When CdZnTe2 (I-42d) is calculated with r2SCAN+rVV10, the density is 5.77 g/cc, the E_compound − E_competing phases is 4 meV atom⁻¹ and the crystal binding energy relative to isolated atoms is 2.53 eV atom⁻¹.
When CdAu2SnS4 (C2/c) is calculated with HSEsol, the V/N is 23.1 Å^3/atom.
When Li3Ge (P63/mcm) is calculated with r2SCAN, the theoretical band gap is 0.00 eV.
As measured, BiTaO4 (Pnna) has a volume of 13.72 Å³/atom (diffraction). We ran HSE06 on BiTaO4 (Pnna) and found that its V/N is 13.9 Å^3/atom.
We ran HSE06 on MgSnSb2 (I-42d) and found that its theoretical direct band gap is 0.96 eV.
Measurements on Y2GeO5 (C2/c) find a volume of 14.09 Å³/atom (300 K, diffraction). We ran r2SCAN on Y2GeO5 (C2/m) and found that its V/N is 12.9 Å^3/atom.
We ran r2SCAN on CoPdH2 (C2/m) and found that its modulus of rigidity (G) is 41 GPa and its elastic modulus is 111 GPa.
When Tc3CO (P-3m1) is calculated with r2SCAN, the E_form is -0.53 eV atom⁻¹.
When VMoO5F (P-1) is calculated with r2SCAN+U, the modulus of rigidity (G) is 37 GPa and the elastic modulus is 82 GPa.
We ran r2SCAN on the (110) surface plane of AgGaAlP5 (I-4) and found that its VBM depth below vacuum is 5.19 eV.
We ran the Bethe-Salpeter equation (on r2SCAN's bands) on CdSe2O5 (C2/c) and found that its BSE binding energy of the lowest singlet exciton is 1.243 eV, its energy of the first bright exciton relative to the lowest singlet exciton is 0.000 meV, its offset above S1 of the lowest singlet exciton that is not optically dark is 0.000 meV, its total oscillator strength f_tot of the first bright exciton is 2.30 per nm³, its polarization-maximized oscillator strength of the lowest bright excitonic transition is 6.9 per nm³ and its ΔEST is 524.6 meV.
We ran r2SCANh on CsBa2Pd2Si15 (F-43m) and found that its net magnetization is 0.00 μB/atom.
When InSiS3 (P-31m) is calculated with Boltzmann equation in r2SCAN+rVV10, the wave-like tunneling fraction of the lattice thermal conductivity at 300 K from the Boltzmann transport equation with r2SCAN is 2.67 %, the lattice thermal conductivity anisotropy ratio κ_max/κ_min at 300 K (BTE, r2SCAN) is 3.24, the worst-direction phonon thermal conductivity kph at 300 K (Boltzmann transport, r2SCAN) is 2.13 W/m·K, the mean fractional phonon linewidth at T = 300 K from r²SCAN Boltzmann transport calculations is 1.87 % and the average κ_lat (r2SCAN+vdW, 300 K) is 5.3 W/m·K.
As measured, BiSe (P-3m1) has a density of 8.31 g/cm³ (nevskite). We ran rev-vdW-DF2 on nevskite (BiSe) and found that its density is 7.96 g/cc, its E_compound − E_competing phases is 2 meV atom⁻¹ and its total DOS at the Fermi energy is 0.07 per eV per atom.
When PmAl2Ge2 (P-3m1) is calculated with r2SCAN, the room-temperature resistivity is 19.6 μΩ·cm.
We ran r2SCAN on PbNd3Sn3TaO14 (P21) and found that its E_form is -2.62 eV atom⁻¹.